First-principles data

C6H8P2O4S (space group P21/m)
functional: r2SCAN+D3(BJ)
remark: doubtful
electron effective mass m*: 3.20 mₑ

bismuth iron oxide (space group R3c, no. 161)
functional: GAM
remark: not the ground state; doubtful
ΔH$_f$: -1.1 eV atom⁻¹

Li$_2$CuTaSe$_2$S$_2$ (space group Fmm2, no. 42)
functional: r²SCAN
remark: doubtful
hole conductivity effective mass (directional harmonic mean): 1.523 mₑ

Cu6Fe2ZrS8 (space group P-4m2)
functional: MACE-MPA-0 (machine-learned potential)
remark: not the ground state
cell volume per atom: 18 Å³ per atom

W$_2$TiMoTe$_8$ (space group P3m1, no. 156), uniaxially strained by -1.6% along [1$\bar{1}$00]
functional: LDA
mean density of states in a window of roughly ±0.4 eV centred on E$_F$: 0.315 states/eV per atom

Ti4CoNi3 (space group P-1), P-1 order with 50% unlike pairs
functional: HSE
calculated electronic band gap: 0.0 eV

Si$_4$NbC$_3$N$_2$ (space group R$\bar{3}$m, no. 166)
functional: SevenNet-0 (machine-learned potential)
wavenumber of the lowest-lying optical phonon at the Brillouin zone centre (negative if imaginary): -193.6 cm⁻¹

BaAuAgGe$_2$ (space group I$\bar{4}$m2, no. 119)
functional: TM
ΔH$_f$: -0.4 eV atom⁻¹

CaMgPd$_2$Si$_2$ (space group P$\bar{3}$m1, no. 164), uniaxially strained by +1% along [11$\bar{2}$0]
functional: r²SCAN
unit-cell edge length a: 4.234 Å
c-axis length: 7.022 Å
ρ$_{calc}$: 5.044 g/cm3
mean nearest-neighbor separation: 2.621 Å
smallest first-neighbour distance of magnesium: 2.734 Å
longest Mg bond length in the first coordination shell: 2.862 Å

C16 Al$_2$Cu
functional: GGA-PBEsol
bulk modulus B: 109 GPa
measured: bulk modulus = 117 GPa (powder, equation of state fit)

RuCoNiSi$_6$ (space group Imm2, no. 44), under 9 GPa pressure
functional: r²SCAN
calculated electronic band gap: 0.0 eV

Hf$_8$Zn (space group I4/mmm, no. 139), under 3 GPa pressure
functional: r²SCAN
volumetric change: -2.681 %

MoRh$_8$ (space group I4/mmm, no. 139), under biaxial strain of -1% in the (001) plane
functional: WC
mean density of states in a window of roughly ±0.2 eV centred on E$_F$: 1.010 states/eV per atom

CrIrTe (space group Cmcm, no. 63), under 6 GPa pressure
functional: LDA
reflectance at 589 nm: 55.45 %
refractive index at 589 nm: 4.941
k at 589 nm: 3.011
refractive index at 193 nm: 1.567
k at 193 nm: 1.969

Cs2KGaF6 (space group Fm-3m), +3% uniaxial strain along [001]
functional: mBEEF
calculated smallest valence-to-conduction band gap at the same k-point: 7.247 eV

CoNi2Sn3 (space group P-3m1)
functional: GGA-PBEsol
elastic stiffness c33: 156.1 GPa
elastic stiffness c44: 26.67 GPa
polycrystalline Poisson's ratio ν (Hill average): 0.428
longitudinal wave velocity of the polycrystalline aggregate: 4.074 km s⁻¹
transverse elastic wave velocity in the polycrystal: 1.446 km s⁻¹
Debye temperature from elastic wave velocities: 197.1 K

Ga$_4$S$_3$Se$_2$Te (space group Cm, no. 8)
functional: MVS
mean density of states in a window of roughly ±0.2 eV centred on E$_F$: 0.121 states/eV per atom

HfGeSi$_2$O$_8$ (space group P3, no. 143), +1.6% biaxial strain parallel to (0001), zero out-of-plane strain
functional: r²SCAN
remark: doubtful
hole conductivity effective mass (directional harmonic mean): 2.375 mₑ

Mg$_3$NbAu$_4$ (space group P4/mmm, no. 123), under biaxial strain of -1% in the (001) plane
functional: HISS+SOC
remark: doubtful: the k-mesh, or the interpolation on it, may be too coarse
mean density of states in a window of roughly ±0.2 eV centred on E$_F$: 0.336 states/eV per atom

GaAlTe$_2$ (space group I4/mcm, no. 140)
functional: MN12-SX
calculated electronic band gap: 1.4 eV

RbHg$_2$GaTe$_4$ (space group I222, no. 23)
functional: LDA
remark: doubtful
hole conductivity effective mass (directional harmonic mean): 0.710 mₑ

Mo$_6$RhPd (space group Pm$\bar{3}$, no. 200)
functional: r²SCAN
ρ$_{calc}$: 10.66 g/cm3
mean nearest-neighbor separation: 2.543 Å
unit-cell edge length a: 4.964 Å
⟨d⟩ from the Mo site to its 14 NNs: 2.884 Å

C$_6$H$_{18}$Si$_2$S (space group C2/c, no. 15)
functional: rVV10
cell volume per atom: 10 Å³ per atom
measured: volume = 10.43 Å³/atom (100 K, diffraction)

Zn2GeVP4 (space group I-4)
functional: GGA-PBEsol
magnetic moment: 0.1 μB per atom